Simulation summary

When layered perovskite Sr2RuO4 is calculated with RPBE, the site-resolved spin magnetic moment of Ru is 0.63 μ_B.

We ran AM05 on orthorhombic Ba4Ru3O10 in Cmce, orthorhombic and found that its site-resolved spin magnetic moment of Ru is 0.57 μ_B. Experiment gives it an ordered moment of 1 μB (for Ru, roughly, the largest, on the Ru at the trimers' ends).

We ran rev-vdW-DF2 on B2 RuGa in Pm-3m and found that its site-resolved spin magnetic moment of Ru is 0.00 μ_B.

When cubic RuO2 in Pa-3, cubic is calculated with vdW-DF2, the site-resolved spin magnetic moment of Ru is 0.00 μ_B.